tetragonal AlGa2InAs4 (I-42m, tetragonal); PET-OMAD-S (machine-learned potential); bulk modulus B: 61 GPa
ZnTe (F-43m), at 2 GPa; PBEsol; bulk modulus B: 61 GPa [expt.: ZnTe (F-43m) at ambient pressure: bulk modulus = 51 GPa]
rocksalt TiN; PBEsol; bulk modulus B: 301 GPa [expt.: bulk modulus = 318 GPa (rock-salt)]
cubic CaSiF6 (Fm-3m, cubic); PBEsol; bulk modulus B: 69 GPa
FeSi-type GaPt; PBEsol; bulk modulus B: 196 GPa
rhombohedral AgHF2 (R-3m, rhombohedral); PBE; bulk modulus B: 37 GPa
rocksalt SrTe; PBEsol; bulk modulus B: 36 GPa [expt.: bulk modulus = 40 GPa]
hexagonal BiSnK (P63mc, hexagonal); LDA; bulk modulus B: 24 GPa
trigonal HfTaC2 (P-3m1, trigonal); PET-OMAD-S (machine-learned potential); bulk modulus B: 253 GPa
orthorhombic SiS2, ε_biax = +2.4% in the (100) plane; PBE+D3(BJ); bulk modulus B: 15 GPa
tetragonal RuMoNb2 (P4/mmm, tetragonal); PET-MAD-S 1.6 (machine-learned potential); bulk modulus B: 178 GPa
trigonal AlYNAs (P3m1, trigonal); MACE-MPA-0 (machine-learned potential); bulk modulus B: 80 GPa
zincblende ZnSe (F-43m, cubic), ε_biax = -0.8% in the (001) plane; PBEsol; bulk modulus B: 68 GPa [expt.: unstrained ZnSe (zincblende, F-43m): bulk modulus = 60 GPa]
tetragonal AlGa2SbAs2 (I-4m2, tetragonal); PBEsol; bulk modulus B: 63 GPa
tetragonal NbTi2ZrN4 (P4mm, tetragonal); MACE-MPA-0 (machine-learned potential); bulk modulus B: 262 GPa
cubic perovskite CaCsBr3 (Pm-3m, cubic); PBEsol; bulk modulus B: 22 GPa
ScAlGaN3 (P3m1); PBEsol; bulk modulus B: 231 GPa
L12 Al3Sc (Pm-3m, cubic); PBEsol; bulk modulus B: 92 GPa [expt.: bulk modulus = 91.5 GPa (L12 ordered cubic, 298 K)]
Heusler SnNi2Li; PBEsol; bulk modulus B: 125 GPa
cubic Ga2Au (Fm-3m, cubic); r²SCAN; bulk modulus B: 85 GPa
rhombohedral TiMgSe3 (R-3, rhombohedral); PBE; bulk modulus B: 59 GPa
Nb3Ir (Pm-3n); PBEsol; bulk modulus B: 241 GPa
cubic InTa3C (Pm-3m, cubic); PET-OMAD-S (machine-learned potential); bulk modulus B: 202 GPa
rhombohedral Ti2TaB6 (R-3m, rhombohedral); PBEsol; bulk modulus B: 285 GPa
orthorhombic InN (Cmc21, orthorhombic); PET-OMAD-S (machine-learned potential); bulk modulus B: 129 GPa [expt.: InN (wurtzite, P63mc): bulk modulus = 126 GPa]
cubic CdF2; LDA; bulk modulus B: 127 GPa [expt.: bulk modulus = 100.56 GPa (fluorite, 295 K, isothermal, ultrasonic pulse)]
rhombohedral CaCN2 (R-3m, rhombohedral); PBEsol; bulk modulus B: 75 GPa
BN (F-43m); PET-OMAD-S (machine-learned potential); bulk modulus B: 364 GPa [expt.: bulk modulus = 377 GPa (c-BN)]
rhombohedral LaKS2 (R-3m, rhombohedral); PBEsol; bulk modulus B: 41 GPa
antiperovskite InSc3C (Pm-3m, cubic); rev-vdW-DF2; bulk modulus B: 102 GPa
tetragonal AuPt (P4/mmm, tetragonal); PBEsol; bulk modulus B: 228 GPa
tetragonal CuRuTi2 (P4/mmm, tetragonal); SevenNet-l3i5 (machine-learned potential); bulk modulus B: 169 GPa